Calculated properties

At the r²SCAN level, Mo<sub>2</sub>Mn<sub>3</sub>Si in #194 shows an E<sub>f</sub> of -0.15 eV atom⁻¹.

According to r2SCAN+rVV10, BCl<sub>3</sub> in #176 has an E<sub>f</sub> of -1.17 eV atom⁻¹.

At the r²SCAN level, RbCu<sub>2</sub>SnF<sub>8</sub> in #2 shows an E<sub>f</sub> of -2.28 eV atom⁻¹.

At the r²SCAN level, Ta5W4Mo in P4/mmm shows an E<sub>f</sub> of -0.12 eV atom⁻¹.

At the r2SCAN+rVV10 level, RhAu2Bi4 in C2/m shows an E<sub>f</sub> of -0.02 eV atom⁻¹.

At the r²SCAN level, CaZnSnAs<sub>2</sub> in #36 shows an E<sub>f</sub> of -0.62 eV atom⁻¹.

According to r2SCAN+rVV10, Hg<sub>3</sub>In<sub>2</sub>S<sub>6</sub> in #146 has an E<sub>f</sub> of -0.44 eV atom⁻¹.

At the r²SCAN level, CaScAuZn in #99 shows an E<sub>f</sub> of -0.58 eV atom⁻¹.

At the r2SCAN+U level, rutile FeF<sub>2</sub> in #136 shows an E<sub>f</sub> of -2.54 eV atom⁻¹. Measurements on it find a formation enthalpy of -715 kJ/mol, or -2.47 eV/atom (powder, 298.15 K, solid-electrolyte EMF at 897-1098 K).

At the r2SCAN+U+rVV10 level, CsMnFeCl6 in P312 shows an E<sub>f</sub> of -1.54 eV atom⁻¹.

At the r²SCAN level, Y<sub>6</sub>AgGa<sub>2</sub> in #71 shows an E<sub>f</sub> of -0.41 eV atom⁻¹.

According to r²SCAN, Ga<sub>9</sub>As<sub>8</sub>N in #157 has an E<sub>f</sub> of -0.39 eV atom⁻¹.